Q: What does r2SCAN+D4 give for Lu2Ge2As2Se3 [#164]?
A: The net spin moment is 0.00 μ_B/atom.

Task: estimate the PBEsol+DMFT at 600 K, paramagnetic result for MnHfB2O6 [#148] (double counting: following, kelvin: 600).
Answer: DMFT band gap in the paramagnetic phase 4.8 eV, largest long-lived local moment of the paramagnet along a single axis from dynamical mean-field theory 4.9 μ_B and highest DMFT-calculated instantaneous local moment along the quantization axis 4.89 μ_B

Q: What does r2SCAN+rVV10 give for HfPrAs [#129] (remark: 4f moments left out; the magnetic order is undecided)?
A: The largest atomic magnetic moment is 0.15 μ_B, the saturation magnetic polarisation J_s is 0.07 T, the magnitude of the spin polarisation of the Fermi-level density of states is 10 % and the E(lowest non-FM order) − E(FM) is 11 meV per magnetic atom.

Q: What does PBE give for Ir2ULi [#225]?
A: The mean atomic volume is 17.0 A^3/atom.

Task: estimate the PBE result for Ti2B2C [#166] (compare: mixture).
Answer: V_atom (PBE) 9.22 A^3/atom and ΔE_f (PBE) -0.968 eV/atom

Q: What does r²SCAN give for Ag4Y5KO10 [#194]?
A: The mean atomic volume is 16.4 A^3/atom.

Q: What does r²SCAN give for AgCaSb [#62]?
A: The net spin moment is 0.00 μ_B/atom.

Task: estimate the r²SCAN result for Na2SnS3 [P21].
Answer: density 3.07 g/cc and cohesive energy of the solid 3.34 eV/atom
When Na2SnS3 (α (low-temperature), monoclinic, C2/c) is measured, the density is 3.39 g/cm³ (experimental density).

Q: What does r²SCAN give for TaTiBa2O6 [#225]?
A: The mean atomic volume is 13.3 A^3/atom.

Task: estimate the r2SCAN+D4 result for Bi3Rh [#62].
Answer: mean atomic volume 27.1 A^3/atom

Task: estimate the PBEsol result for NiMgSb [#129].
Answer: net spin moment 0.00 μ_B/atom

Task: estimate the r²SCAN result for BiPd [#194].
Answer: net spin moment 0.00 μ_B/atom

Q: What does r²SCAN give for KRbIF2 [#139]?
A: The ε_∞ (r2SCAN) is 2.56.

Q: What does r2SCAN+D4 give for NOBr [Pnma]?
A: The mean atomic volume is 20.6 A^3/atom.

Task: estimate the r²SCAN result for SnSrRaO4 [#12].
Answer: density 7.27 g/cc, E_hull (compound itself excluded from the hull) 30 meV/atom and cohesive energy of the solid 5.09 eV/atom

Q: What does PBE give for SnCo2Sc [#225]?
A: The largest atomic magnetic moment is 0.68 μ_B, the saturation magnetic polarisation J_s is 0.21 T, the magnitude of the spin polarisation of the Fermi-level density of states is 78 % and the E(lowest non-FM order) − E(FM) is 17 meV per magnetic atom.
Experiment gives it an ordered moment of 0.55 μB (for Co, magnetization at 5 K) and a saturation moment per atom of 0.255 μB (at 4.2 or 5 K).

Q: What does PBE give for CdNi4Er [#216] (remark: 4f moments left out)?
A: The net spin moment is 0.00 μ_B/atom.

Q: What does PBE give for Cr3Sb4O6F6 [#197]?
A: The largest atomic magnetic moment is 2.94 μ_B, the saturation magnetic polarisation J_s is 0.46 T, the magnitude of the spin polarisation of the Fermi-level density of states is 48 % and the E(lowest non-FM order) − E(FM) is 59 meV per magnetic atom.

Q: What does the learned potential PET-MAD, at its own relaxed structure and not DFT's give for Nb3SiO5 [#12]?
A: The relaxed volume (MLIP only) is 12.06 A^3/atom, the energy of formation from structural optimisation using only a machine-learning force field is -2.344 eV/atom and the ΔE_hull from MLFF-only structural relaxation is 140 meV/atom.

Q: What does derived from G0W0 from HSE06 give for SrCsAs [#129] (start: HSE06)?
A: The ΔE_g (G₀W₀ − HSE06) is 0.59 eV.

Q: What does r²SCAN give for Fe4Sr4O11 [#25]?
A: The E_form is -2.33 eV/atom.

Q: What does HSE06 give for Zr2TeBr6 [#12]?
A: The theoretical band gap E_g is 1.73 eV.

Task: estimate the r²SCAN result for monoclinic thallium indium disulfide (remark: the crystal is unstable).
Answer: energy released on O2 uptake 4.01 eV per molecule

Task: estimate the diffusion Monte Carlo on cohesion (with LDA's fixed nodes) result for rock-salt MgSe [Fm-3m].
Answer: DMC cohesive energy 3.53 eV/atom
As measured, MgSe (phase not stated) has a cohesive energy of 662 kJ/mol, or 3.43 eV per atom (heats of formation).